Simulation summary

Task: estimate the MS0 result for thallium hexafluoroarsenate [R-3m].
Answer: atomic volume 15.8 Å3/atom

Task: estimate the HSE result for SrCu3 [R-3m].
Answer: atomic volume 20.7 Å3/atom

Task: estimate the GGA-PBEsol result for Nb6WAl [Cmmm].
Answer: atomic volume 17.0 Å3/atom

Task: estimate the optB86b-vdW result for t-lanthanum niobate ((001) biaxial strain, ε = +1.6%).
Answer: atomic volume 14.3 Å3/atom
Experimentally, unstrained LaNbO4 (C2/c) has a volume of 13.95 Å³/atom (diffraction).

Task: estimate the vdW-DF-cx result for ZnPSe [Pmn21].
Answer: atomic volume 19.7 Å3/atom

Task: estimate the r2SCAN+D3(BJ)-ATM result for In4NAs3 [Pmm2].
Answer: atomic volume 24.4 Å3/atom

Task: estimate the PET-OMat-S (machine-learned potential) result for TiCoAl2 [P4/mmm].
Answer: atomic volume 13.9 Å3/atom

Q: What does r2SCAN+D3(BJ) give for CaMgZnWO6 [R3]?
A: The atomic volume is 11.4 Å3/atom.

Q: What does MS1 give for RhPdNi2Ge2 [P4mm]?
A: The atomic volume is 13.0 Å3/atom.

Task: estimate the LDA result for YAgSe2 [P2/m].
Answer: atomic volume 24.3 Å3/atom

Q: What does r²SCAN give for quicklime ((110) biaxial strain, ε = +1%)?
A: The atomic volume is 14.1 Å3/atom.
When unstrained CaO (Fm-3m) is measured, the volume is 13.92 Å³/atom (300 K, diffraction).

Task: estimate the PET-OMat-S (machine-learned potential) result for SiGe [P-6m2].
Answer: atomic volume 22.0 Å3/atom

Q: What does LDA give for In3Al2P3As2 [R3m] (P = 1.5 GPa)?
A: The atomic volume is 23.4 Å3/atom.

Q: What does r2SCAN+SOC give for Ta2W3Mo2 [R-3m]?
A: The atomic volume is 16.3 Å3/atom.

Q: What does rev-vdW-DF2 give for AgZnSn [F-43m]?
A: The atomic volume is 21.7 Å3/atom.

Q: What does PET-OMAD-S (machine-learned potential) give for TaZrN [P4/nmm]?
A: The atomic volume is 14.5 Å3/atom.